Simulation summary

| Formula | Symmetry | System | Theory | Computed largest gap near E_F [eV] | Computed energy gap between occupied and unoccupied states [eV] | measured |
|---|---|---|---|---|---|---|
| delafossite ScCuO2 | R-3m | - | DFT-HSE06 | 3.820 | 3.820 | optical gap 3.88 eV (3-layer polytype, powder, UV-vis absorption spectra) |
| Ge3Si2C3 | Fmm2 | neutral vacancy on the silicon sublattice (V_Si), 64-atom simulation cell | HSEsol | 0.558 | 0.558 | - |